DFT results

| compound | symmetry | case | method | remark | result | experiment |
|---|---|---|---|---|---|---|
| YTi2Ir2 | I4/mmm, tetragonal | - | HSE | - | formation energy -0.94 eV/atom | - |
| body-centered cubic Pb | - | under uniaxial strain of +0.5% in the [001] direction | PET-MAD-S 1.6 (machine-learned potential) | - | volume 31.2 Å³/atom | unstrained Pb (Fm-3m): volume 30.33 Å³/atom (diffraction) |
| InGeBi | Cm, monoclinic | - | r²SCAN | - | elastic Debye temperature 156.3 K | - |
| Ru3Ni | P63/mmc, hexagonal | P = 8 GPa | PBEsol+DMFT | - | theoretical band gap 0.00 eV | - |
| Sc4TaTiCo6 | I4/mmm, tetragonal | - | GGA-PBEsol | - | elastic constant C13 101.5 GPa; elastic constant C33 214.2 GPa; elastic constant C44 60.20 GPa; largest spin moment on one atom 0.555 μB; Poisson's ratio (Hill average) 0.312; longitudinal speed of sound in a polycrystal 5.402 km/s | - |
| NaLi2AcP2 | P-3m1, trigonal | - | HSE | - | volume 20.1 Å³/atom | - |
| LuAlH6 | R-3m, rhombohedral | lattice fixed to that of NdAlH6 | HSEsol | - | theoretical band gap 2.70 eV | - |
| ordered Ga0.75Al0.25P0.5Sb0.25As0.25 | P1, triclinic | - | PET-MAD-S 1.6+D3(BJ) (machine-learned potential) | - | volume 22.6 Å³/atom | - |
| ordered Li0.5Na0.5TaO3 | Amm2, orthorhombic | - | r²SCAN | - | volume 12.3 Å³/atom | - |
| ordered inverse spinel Mg2TiO4 | - | - | rSCAN | doubtful: it includes the strain energy of another functional's geometry | formation energy -3.22 eV/atom | Mg2TiO4 (Fd-3m): formation enthalpy -2164 kJ/mol, or -3.2046 eV/atom (298 K) |
| Li | I4/mmm | - | rev-vdW-DF2 | - | elastic constant C13 12.55 GPa; elastic constant C33 16.51 GPa; elastic constant C44 11.72 GPa; Poisson's ratio (Hill average) 0.315; longitudinal speed of sound in a polycrystal 6.160 km/s; transverse speed of sound in a polycrystal 3.200 km/s | Li (Im-3m): Poisson's ratio 0.362, longitudinal speed of sound 6000 m/s, transverse speed of sound 2.3 km/s (polycrystal, 295 K, ultrasonic pulse-echo) |
| TaAu2Pd | Pmmn, orthorhombic | lattice fixed to that of TaPt2Pd | GGA-PBEsol | - | reflectance at 589 nm 48.55 %; refractive index at 589 nm 3.890; extinction coefficient at 589 nm 2.516; refractive index at 193 nm 1.538; extinction coefficient at 193 nm 2.293 | - |
| CuC2N3 | Pnma | at 12 GPa | HSE | - | theoretical band gap 3.13 eV | - |
| Ca2VO4 | I-42d, tetragonal | without spin polarization | MS2 | - | reflectance at 589 nm 10.40 %; refractive index at 589 nm 1.950; extinction coefficient at 589 nm 0.053; refractive index at 193 nm 2.058; extinction coefficient at 193 nm 0.980 | - |
| ordered Mg0.8Zn0.2S0.8Se0.2 | R3m, rhombohedral | - | SevenNet-0 (machine-learned potential) | - | elastic constant C44 19.39 GPa; Poisson's ratio (Hill average) 0.316; longitudinal speed of sound in a polycrystal 5.618 km/s; transverse speed of sound in a polycrystal 2.916 km/s; elastic Debye temperature 340.7 K | - |
| Sr3Ga3Ge2TaO14 | P321, trigonal | biaxially strained by +1% in the (0001) plane | r²SCAN | doubtful | hole mass (harmonic mean over directions) 3.182 m_e | - |
| CrBr2 | C2/m, monoclinic | - | PBE0-1/3 | - | theoretical band gap 4.94 eV | - |
| O3-NaCoO2 | R-3m | - | PBE0 | - | theoretical smallest direct gap 5.002 eV | - |
| ordered Hf0.25Zr0.75Si2 | Pm, monoclinic | - | GGA-PBEsol | - | density of states within about 0.4 eV of the Fermi level 0.263 states/eV per atom; energy relative to the Cm order 0.068 meV/atom | - |
| arsenopyrite-type IrN2 | - | biaxially strained by -1.5% in the (100) plane | HSE | - | lattice constant a 4.835 Å; lattice constant b 4.812 Å; lattice constant c 4.785 Å; density 13.78 g/cm³; mean distance to the nearest neighbour 1.605 Å; shortest distance from Ir to its first shell of neighbours 2.007 Å | - |
| α-CF4 | - | - | MN12-SX | - | theoretical smallest direct gap 11.85 eV | - |
| Ba4CuAuBi2 | P4/mmm, tetragonal | - | PET-OMat-S (machine-learned potential) | without LO-TO splitting | highest zone-center phonon 101 cm-1 | - |
| CoPtNi2 | I-4m2, tetragonal | - | GGA-PBEsol | - | density of states within about 0.2 eV of the Fermi level 1.241 states/eV per atom; mean Fermi velocity 2.694 10⁵ m/s; spin polarisation near the Fermi level -63.82 %; largest spin moment on one atom 1.798 μB | - |
| La2SbTe | Cmme, orthorhombic | - | WC | - | density of states within about 0.4 eV of the Fermi level 0.500 states/eV per atom | - |